DFT results

trigonal CuAlTe2 in P3m1 (ε_biax = +0.5% in the (0001) plane) was studied in PET-MAD-S 1.6+D3(BJ) (machine-learned potential) (remark: without LO-TO splitting), where its highest phonon wavenumber at q = 0 (without LO–TO splitting) equals 378 cm^-1.

rhombohedral Cu2BrI in R3m was studied in GFN1-xTB (tight binding) (remark: without LO-TO splitting), where its highest phonon wavenumber at q = 0 (without LO–TO splitting) equals 192 cm^-1.

Cd5SSe4 in R3m was studied in Stillinger-Weber (force field) (remark: without LO-TO splitting), where its highest phonon wavenumber at q = 0 (without LO–TO splitting) equals 358 cm^-1.

Within DFT-LDA, trigonal Al2NP in P3m1 (remark: without LO-TO splitting) is found to have a highest phonon wavenumber at q = 0 (without LO–TO splitting) of 658 cm^-1.

trigonal MnPtTe2 in P-3m1 was studied in PET-OMat-S (machine-learned potential) (remark: without LO-TO splitting), where its highest phonon wavenumber at q = 0 (without LO–TO splitting) equals 159 cm^-1.

3C-SiC in F-43m was studied in PBEsol+D3 (remark: without LO-TO splitting), where its highest phonon wavenumber at q = 0 (without LO–TO splitting) equals 812 cm^-1. In experiments on it, the highest zone-centre phonon is 797.5 cm⁻¹ (3C (zinc blende), 292 K, FTIR reflectance).

rock-salt TiN in Fm-3m was studied in r2SCAN meta-GGA (remark: without LO-TO splitting), where its highest phonon wavenumber at q = 0 (without LO–TO splitting) equals 525 cm^-1.

Within DFT (PBE), cubic CoPdSi in F-43m (remark: without LO-TO splitting) is found to have a highest phonon wavenumber at q = 0 (without LO–TO splitting) of 360 cm^-1.

Within r2SCAN meta-GGA, hexagonal HfMoN2 in P-6m2 (ε_biax = -4.5% in the (0001) plane) (remark: without LO-TO splitting) is found to have a highest phonon wavenumber at q = 0 (without LO–TO splitting) of 751 cm^-1.

Within DFT (PBEsol), cubic CeMg in Pm-3m (remark: without LO-TO splitting) is found to have a highest phonon wavenumber at q = 0 (without LO–TO splitting) of 227 cm^-1.

hexagonal TaVN2 in P-6 was studied in PET-OMAD-S (machine-learned potential) (remark: without LO-TO splitting), where its highest phonon wavenumber at q = 0 (without LO–TO splitting) equals 717 cm^-1.

CuAu-I ordered InGaAs2 in P-4m2 was studied in CHGNet 0.3.0 (machine-learned potential) (remark: without LO-TO splitting), where its highest phonon wavenumber at q = 0 (without LO–TO splitting) equals 169 cm^-1.

Within MACE-MPA-0 (machine-learned potential), monoclinic Ba2PbSnO6 in C2/m (remark: without LO-TO splitting) is found to have a highest phonon wavenumber at q = 0 (without LO–TO splitting) of 638 cm^-1.

Within DFT (PBE), hexagonal Ge3Si in P-6m2 (remark: without LO-TO splitting) is found to have a highest phonon wavenumber at q = 0 (without LO–TO splitting) of 444 cm^-1.

Within MACE-MPA-0 (machine-learned potential), rhombohedral SrAl2PbO6 in R32 (remark: without LO-TO splitting) is found to have a highest phonon wavenumber at q = 0 (without LO–TO splitting) of 678 cm^-1.

Within PET-MAD-S 1.6+D3(BJ) (machine-learned potential), B1 AlN (ε_biax = -2% in the (001) plane) (remark: without LO-TO splitting) is found to have a highest phonon wavenumber at q = 0 (without LO–TO splitting) of 554 cm^-1. In the lab, AlN (F-43m) shows a highest zone-centre phonon of 646 cm⁻¹ (film, infrared spectroscopic ellipsometry).

orthorhombic GeSiO4 in Cmmm (under uniaxial strain of +2% in the [100] direction) was studied in DFT (PBE) (remark: without LO-TO splitting), where its highest phonon wavenumber at q = 0 (without LO–TO splitting) equals 832 cm^-1.

Within r2SCAN meta-GGA, SnSi5C6 in P31m (remark: without LO-TO splitting) is found to have a highest phonon wavenumber at q = 0 (without LO–TO splitting) of 876 cm^-1.

trigonal Mg3SSe2 in P-3m1 was studied in PET-MAD-S 1.6 (machine-learned potential) (remark: without LO-TO splitting), where its highest phonon wavenumber at q = 0 (without LO–TO splitting) equals 349 cm^-1.

beta-Si3N4 in P63/m (+2.4% biaxial strain in the (0001) plane) was studied in DFT (PBEsol) (remark: without LO-TO splitting), where its highest phonon wavenumber at q = 0 (without LO–TO splitting) equals 997 cm^-1. When unstrained Si3N4 (P63/m) is measured, the highest zone-centre phonon is 1047 cm⁻¹ (Raman).

tetragonal Zr2TiMoN4 in I-4m2 was studied in PET-OMAD-S (machine-learned potential) (remark: without LO-TO splitting), where its highest phonon wavenumber at q = 0 (without LO–TO splitting) equals 584 cm^-1.

orthorhombic GeSi7 in Pmm2 (+3% [100]/[010] shear strain) was studied in r2SCAN meta-GGA (remark: without LO-TO splitting), where its highest phonon wavenumber at q = 0 (without LO–TO splitting) equals 511 cm^-1.

trigonal ScLuO3 in P3m1 was studied in MACE-MPA-0 (machine-learned potential) (remark: without LO-TO splitting), where its highest phonon wavenumber at q = 0 (without LO–TO splitting) equals 519 cm^-1.

trigonal MgCdZnSe3 in P3m1 was studied in DFT (PBE) (remark: without LO-TO splitting), where its highest phonon wavenumber at q = 0 (without LO–TO splitting) equals 312 cm^-1.

Within MACE-MPA-0 (machine-learned potential), tetragonal InAgO in P4/mmm (remark: without LO-TO splitting) is found to have a highest phonon wavenumber at q = 0 (without LO–TO splitting) of 248 cm^-1.

Pb3SnSeTe3 in P4/mmm was studied in DFT (PBE) (remark: without LO-TO splitting), where its highest phonon wavenumber at q = 0 (without LO–TO splitting) equals 113 cm^-1.

zinc-blende ZnS was studied in DFT-LDA (remark: without LO-TO splitting), where its highest phonon wavenumber at q = 0 (without LO–TO splitting) equals 300 cm^-1. When it is measured, the highest zone-centre phonon is 277.5 cm⁻¹ (16 K, Raman scattering).

Within DFT (PBEsol), tetragonal Si2CGe in I-42d (ε_biax = +0.75% in the (100) plane) (remark: without LO-TO splitting) is found to have a highest phonon wavenumber at q = 0 (without LO–TO splitting) of 693 cm^-1.

Within GFN1-xTB (tight binding), trigonal Ga2AlP3 in P3m1 (remark: without LO-TO splitting) is found to have a highest phonon wavenumber at q = 0 (without LO–TO splitting) of 398 cm^-1.

CuAu-ordered GaAlN2 in P-4m2 was studied in DFT-LDA (remark: without LO-TO splitting), where its highest phonon wavenumber at q = 0 (without LO–TO splitting) equals 704 cm^-1.

orthorhombic Pd3Au3Sn2 in Pmm2 was studied in SevenNet-l3i5 (machine-learned potential) (remark: without LO-TO splitting), where its highest phonon wavenumber at q = 0 (without LO–TO splitting) equals 152 cm^-1.

Within PET-OMat-S (machine-learned potential), tetragonal MnFePdCo in P4mm (remark: without LO-TO splitting) is found to have a highest phonon wavenumber at q = 0 (without LO–TO splitting) of 252 cm^-1.